DFT results

crystal, symmetry, case, theory, remark, result, experiment
hexagonal close-packed Ru, -, -, PET-MAD-S 1.6 (machine-learned potential), without LO-TO splitting, highest zone-center phonon frequency 228 cm⁻¹, -
cubic LaFeAl2O6, Fm-3m, -, AM05, not the ground state, net magnetic moment 0.49 μB per atom, -
2H-Si0.5Ge0.5, -, +3.6% isotropic strain within the (0001) plane, DFT-LDA, without LO-TO splitting, highest zone-center phonon frequency 394 cm⁻¹, "Si0.5Ge0.5 (diamond-type random alloy, Fd-3m): highest zone-centre phonon = 490 cm⁻¹ (film, 300 K, Raman scattering)"
As, -, "sheet, uniaxial strain of +2% in the sheet plane, transverse to the shortest primitive vector", DFT (PBEsol), -, transverse strain in the plane -0.863 %, -
rhombohedral Mg2TiGeO6, R3, +1.2% isotropic strain within the (0001) plane, RPBE, -, mean electron effective mass 1.21 electron masses, -
Au7Cu3, C2, -, LDA (VWN), -, density of states within about 0.2 eV of the Fermi level 0.322 states/eV per atom, -
orthorhombic IrWS, Pmn2_1, -, BLYP, -, density of states within about 0.2 eV of the Fermi level 0.965 states/eV per atom, -
rhombohedral PbHgTe2, R-3m, -, PET-MAD-S 1.6 (machine-learned potential), -, volume 31.7 Å³ per atom, -
tetragonal Ni8PI, P-4, -, PET-OMat-S (machine-learned potential), -, formation energy 0.09 eV per atom, -
tetragonal VNbO4, I4_1md, alternating spin-up and spin-down (001) planes, RPBE, -, largest spin moment on one atom 1.225 μB, -
tetragonal MgSnO2, P4mm, -, HSE06@PBE, -, calculated smallest direct gap 2.491 eV, -
trigonal NiAl2, P-3m1, "+1.5% (0001) biaxial strain, out-of-plane dimension fixed", DFT (r2SCAN), doubtful, mean Fermi velocity 6.058 10⁵ m/s, -
hexagonal SiIn, P6_3mc, -, PET-OMAD-S (machine-learned potential), -, formation energy 0.48 eV per atom, -
tetragonal HfSi5Ge6, P-4m2, -, DFT (PBEsol), -, calculated band gap 0.00 eV, -
trigonal ordered Mg0.25Zn0.75O, P3m1, +1.2% isotropic strain within the (11-20) plane, optB88-vdW, -, "energy relative to the unstrained cell 1.892 meV/atom; mean in-plane stress, positive in tension 2.168 GPa", -
trigonal Ti3Nb3Al2C4, P-3m1, +1% isotropic strain within the (0001) plane, DFT (PBE), -, density of states within about 0.4 eV of the Fermi level 0.328 states/eV per atom, -
monoclinic ordered AlTe0.375Se0.375S0.25, Pm, -, PBE+D3(BJ), -, volume 25.9 Å³ per atom, -
4H-Ge, -, +3% isotropic strain within the (10-10) plane, DFT-LDA, -, lowest optical phonon at the zone centre (negative if imaginary) 50.40 cm⁻¹, -
monoclinic ordered Sn0.5Ge0.5Bi2Se4, C2/m, -, rVV10, doubtful: the gap is so narrow that the bands may be inverted, mean electron effective mass 0.13 electron masses, -
monoclinic InScO3, C2/m, -, RPBE, -, mean electron effective mass 0.42 electron masses, -
cubic NaBaSnBiO6, F-43m, -, DFT (r2SCAN), doubtful, density of states within about 0.2 eV of the Fermi level 0.093 states/eV per atom, -
monoclinic PtNi3Ge2Si2, Pm, uniaxially strained by -4.5% along [001], RPBE, -, density of states within about 0.2 eV of the Fermi level 0.288 states/eV per atom, -
Nb2W2S5TeSe2, Pm, +3.38% shear strain between [010] and [100], GFN1-xTB (tight binding), doubtful: it relaxed to a cell whose proportions differ from the given one's by over 8%, density of states within about 0.4 eV of the Fermi level 0.453 states/eV per atom; energy relative to the unstrained cell 2.883 meV/atom; shear stress 1.602 GPa, -
ferroelectric LiNbO3, R3c, +2.4% uniaxial strain along [11-20], SevenNet-0 (machine-learned potential), -, lowest optical phonon at the zone centre (negative if imaginary) 132.3 cm⁻¹, -